Computed values

| Formula | Space group | System | Method | Result | measured |
|---|---|---|---|---|---|
| SrGeP | P4/nmm, tetragonal | - | DFT-PBEsol | lowest optical-branch frequency at the BZ center (negative for an imaginary mode) 24.18 cm-1 | - |
| La-Ni-Ga compound LaNiGa5 | P4/mmm, tetragonal | - | DFT (r2SCAN) | lowest optical-branch frequency at the BZ center (negative for an imaginary mode) 12.87 cm-1 | - |
| MgHg3S2Te2 | R3m, rhombohedral | +2% (0001) biaxial strain | DFT-PBEsol | lowest optical-branch frequency at the BZ center (negative for an imaginary mode) 17.44 cm-1 | - |
| RuRh2Ag | P4/mmm | - | MACE-MPA-0 (machine-learned potential) | lowest optical-branch frequency at the BZ center (negative for an imaginary mode) 86.32 cm-1 | - |
| In2Al3As3Sb2 | Imm2, orthorhombic | - | DFT-PBEsol | lowest optical-branch frequency at the BZ center (negative for an imaginary mode) 34.52 cm-1; orientation-averaged phonon thermal conductivity at 300 K 9.115 W/(m·K); average κ_L at 300 K (isotopically pure) 9.162 W/(m·K) | - |
| Sc2TiN3 | Immm | - | DFT (r2SCAN) | lowest optical-branch frequency at the BZ center (negative for an imaginary mode) 223.6 cm-1 | - |
| Sr-Ti-Ir compound SrTi2Ir3 | P4/mmm, tetragonal | - | SevenNet-l3i5 (machine-learned potential) | lowest optical-branch frequency at the BZ center (negative for an imaginary mode) 42.77 cm-1 | - |
| GaB2N2P | I-4m2, tetragonal | - | vdW-DF2 | lowest optical-branch frequency at the BZ center (negative for an imaginary mode) 160.9 cm-1 | - |
| BAl3P2Sb2 | Cm, monoclinic | - | DFT (r2SCAN) | lowest optical-branch frequency at the BZ center (negative for an imaginary mode) 52.09 cm-1 | - |
| Ca2SnSiAs4 | I-4, tetragonal | - | PET-OMAD-S (machine-learned potential) | lowest optical-branch frequency at the BZ center (negative for an imaginary mode) 42.66 cm-1 | - |
| lead sulfide Pb3S4 | Pbam, orthorhombic | - | DFT (r2SCAN) | lowest optical-branch frequency at the BZ center (negative for an imaginary mode) 19.35 cm-1 | - |
| Mg2STe | P3m1, trigonal | +2.25% (0001) biaxial strain | hybrid DFT (HSE06) | lowest optical-branch frequency at the BZ center (negative for an imaginary mode) 69.25 cm-1 | - |
| Sr4HfGe3O12 | P-1 | on the lattice of Ca4HfGe3O12 | DFT-PBEsol | lowest optical-branch frequency at the BZ center (negative for an imaginary mode) 55.20 cm-1; ε_∞ (isotropic average) 4.402; direction-averaged n(0) 2.098 | - |
| MoSi2-type Au2Al | I4/mmm, tetragonal | +1% (001) biaxial strain, out-of-plane dimension fixed | hybrid DFT (HSE06) | lowest optical-branch frequency at the BZ center (negative for an imaginary mode) 82.35 cm-1 | - |
| LaYGa2 | P4/mmm | - | HISS | lowest optical-branch frequency at the BZ center (negative for an imaginary mode) 81.14 cm-1 | - |
| Cd2ZnSeTe2 | I-4m2, tetragonal | under +3.6% shear between [001] and [100] | DFT (LDA) | lowest optical-branch frequency at the BZ center (negative for an imaginary mode) 40.52 cm-1 | - |
| orthorhombic LaScO3 | Pnma, orthorhombic | +1.6% (001) biaxial strain, out-of-plane dimension fixed | DFT (r2SCAN) | lowest optical-branch frequency at the BZ center (negative for an imaginary mode) 88.02 cm-1; ε_∞ (isotropic average) 4.608; direction-averaged n(0) 2.147 | LaScO3 (Pnma): refractive index = 2.15 (film, ellipsometry at 400 nm) |
| ScTaO4 | I41/a | - | r2SCAN+D3(BJ)-ATM | lowest optical-branch frequency at the BZ center (negative for an imaginary mode) 79.12 cm-1; ε_∞ (isotropic average) 4.925; direction-averaged n(0) 2.219; linear birefringence (e-ray index minus o-ray index) -0.104 | - |
| CuMn2As2O8 | P-1, triclinic | - | MACE-MPA-0 (machine-learned potential) | lowest optical-branch frequency at the BZ center (negative for an imaginary mode) 92.72 cm-1 | - |
| cubic InN | - | -4.5% (110) biaxial strain, out-of-plane dimension fixed | SevenNet-l3i5 (machine-learned potential) | lowest optical-branch frequency at the BZ center (negative for an imaginary mode) 472.0 cm-1 | - |
| Ga5PAsSb3 | R3m | - | PET-OMat-S (machine-learned potential) | lowest optical-branch frequency at the BZ center (negative for an imaginary mode) 34.23 cm-1 | - |
| Pt5GaP | P4/mmm | -4.5% uniaxial strain along [110], other dimensions held | SevenNet-l3i5 (machine-learned potential) | lowest optical-branch frequency at the BZ center (negative for an imaginary mode) 56.04 cm-1 | - |
| Cs4Pt2S2TeSe | Cm, monoclinic | pressure: 8 GPa | DFT-PBEsol | lowest optical-branch frequency at the BZ center (negative for an imaginary mode) 36.00 cm-1 | - |
| TiMoSSe3 | P3m1 | +1.6% biaxial strain in the (0001) plane | r2SCAN+D3(BJ) | lowest optical-branch frequency at the BZ center (negative for an imaginary mode) 25.47 cm-1 | - |
| LaSeO3F | P21/m, monoclinic | - | HISS | lowest optical-branch frequency at the BZ center (negative for an imaginary mode) 38.80 cm-1 | - |
| PdSe2F | C2221, orthorhombic | - | DFT (r2SCAN) | lowest optical-branch frequency at the BZ center (negative for an imaginary mode) 60.21 cm-1 | - |
| InGa3PSb3 | P3m1, trigonal | - | DFT-PBEsol | lowest optical-branch frequency at the BZ center (negative for an imaginary mode) 28.52 cm-1 | - |
| CdHg6Se5Te2 | R3m | - | SevenNet-l3i5 (machine-learned potential) | lowest optical-branch frequency at the BZ center (negative for an imaginary mode) 13.49 cm-1 | - |
| D03 Cu3Al | - | ε_[111] = -1.5%, uniaxial | DFT (r2SCAN) | lowest optical-branch frequency at the BZ center (negative for an imaginary mode) 163.9 cm-1 | - |
| Mo-W-Ru-Ni compound Mo2WRu3Ni6 | C2/m, monoclinic | -3.6% (001) biaxial strain, out-of-plane dimension fixed | DFT (r2SCAN) | lowest optical-branch frequency at the BZ center (negative for an imaginary mode) 97.35 cm-1 | - |
| scandium aluminum oxide Sc3AlO | Cmmm, orthorhombic | - | MACE-MPA-0 (machine-learned potential) | lowest optical-branch frequency at the BZ center (negative for an imaginary mode) 91.02 cm-1 | - |
| yttrium rhodium germanide Y2RhGe | Amm2, orthorhombic | same cell size and shape as Y2AuGe | PET-OMAD-S (machine-learned potential) | lowest optical-branch frequency at the BZ center (negative for an imaginary mode) 96.35 cm-1 | - |